DFT results

C2Ge3Si7 in Cm was studied in DFT (PBEsol), where its volume equals 17 Å³/atom. Within GLLB-SC, dicesium trisulfide in Cmc2₁ is found to have a hole mass (harmonic mean over directions) of 4.436 m_e. MnFeSb in P4/nmm was studied in PET-OMat-S (machine-learned potential), where its energy of formation equals 0.0 eV/atom. Within MACE-MPA-0 (machine-learned potential), CaCdAsI in Pmm2 (+3% [001] uniaxial strain) is found to have an energy relative to the unstrained cell of 1.840 meV/atom and a uniaxial stress, positive in tension of 0.548 GPa. hafnium germanate in I4̄m2 was studied in HSE06@PBE, where its computed band gap equals 4.9 eV. Within EAM (force field), NiCu in P6̄m2 is found to have an energy relative to the P4/mmm structure of 4.16 meV/atom. Ba₃Zr₂O₇ in I4/mmm (in the unit cell of Sr₃Zr₂O₇) was studied in r2SCAN meta-GGA, where its computed smallest direct gap equals 3.743 eV. A sheet of HfSeTe (+2% biaxial strain in its plane) was studied in DFT (PBEsol), where its work function equals 4.8 eV. Within SevenNet-l3i5 (machine-learned potential), GaAlBN3 in P3m1 is found to have a volume of 9 Å³/atom. A sheet of WTe2 was studied in revPBE, where its ionization energy equals 4.6 eV. Cd₄Si₃GeN₈ in P1 was studied in SevenNet-0+D3(BJ) (machine-learned potential), where its volume equals 12 Å³/atom. Within DFT (PBE), ZrMoN2 in P-6m2 (+1.5% biaxial strain in the (0001) plane) is found to have a volume of 11 Å³/atom. SiGe₅N₈ in Pm was studied in DFT (PBEsol), where its mean electron mass equals 0.27 m_e. Al₃Ti₃C₄ in P3m1 (in the unit cell of Hf₃Ti₃C₄) was studied in DFT (PBEsol), where its mean distance to the nearest neighbour equals 2.093 Å and its mean distance from the Al site to its first shell of neighbours equals 2.157 Å. Within SevenNet-l3i5 (machine-learned potential), FePt2Ni in Pmmm is found to have a volume of 14 Å³/atom. orthorhombic ZnGeN2 in Pna21 (-2.4% biaxial strain in the (010) plane) was studied in DFT (PBE), where its volume equals 11 Å³/atom. As measured, unstrained ZnGeN2 (Pna21) has a volume of 11.40 Å³/atom (diffraction). CSi₁₁ in R3 was studied in DFT-LDA, where its elastic constant C33 equals 249.6 GPa and its elastic constant C44 equals 54.18 GPa. Sr₂TiPbO₆ in Fm3̄m was studied in MACE-MPA-0+D3(BJ) (machine-learned potential), where its volume equals 14 Å³/atom. La₃YO₆ in Cm was studied in MACE-MPA-0 (machine-learned potential), where its volume equals 16 Å³/atom. LiYTa in P63/mmc (on the lattice of LiScTa) was studied in DFT (PBE), where its mean distance to the nearest neighbour equals 2.672 Å and its mean distance from the Y site to its 11 nearest neighbours equals 2.973 Å. Ga₂AlP₃ in Cc (+2.25% [001] uniaxial strain) was studied in HSE06@PBE, where its computed smallest direct gap equals 2.741 eV. TiHfCN in P4/mmm (under biaxial strain of -1.6% in the (100) plane) was studied in DFT (PBEsol), where its volume equals 11 Å³/atom. Within r2SCAN meta-GGA, B11 ZrAg in P4/nmm (-0.5% biaxial strain in the (100) plane) is found to have a lowest optical phonon at the zone centre (negative if imaginary) of 124.9 cm⁻¹. Within revPBE+D3(BJ), Li₂PNO₂ in Cmc2₁ (under biaxial strain of +2% in the (010) plane) (remark: doubtful) is found to have a hole mass (harmonic mean over directions) of 5.464 m_e. BaSnO₂ in Cmc2₁ was studied in rVV10 (remark: doubtful), where its lattice constant a equals 5.238 Å and its mean distance from the Ba site to its 4 nearest neighbours equals 2.731 Å. NaLi₄VO₄ in Pmmn was studied in PBE+U, where its energy of formation equals -2.1 eV/atom. Na₂La₂Si₃O₁₀ in I4/mmm was studied in DFT (PBEsol), where its elastic Debye temperature equals 625.2 K. Within SevenNet-0 (machine-learned potential), K₅AuCS in R3m (remark: without LO-TO splitting) is found to have a top optical phonon of 471 cm-1. cubic BaSnO3 in Pm-3m was studied in GW (G₀W₀@PBE), where its computed smallest direct gap equals 2.511 eV. Measurements on BaSnO3 (Pm-3m) find a smallest direct gap of 3.5 eV (single crystal, onset of direct absorption, approximate, ellipsometry). Within PBE0, ScGe2SbS5 in P3m1 is found to have a computed smallest direct gap of 1.682 eV. Within DFT (PBEsol), TiTaSiGe in Pmmm is found to have an energy of formation of -0.4 eV/atom. 15R-SiC in R3m (+1% uniaxial strain along [0001], other dimensions held) was studied in WC, where its hole mass (harmonic mean over directions) equals 0.716 m_e. When unstrained SiC (phase not stated) is measured, the hole mass is 1 m_e.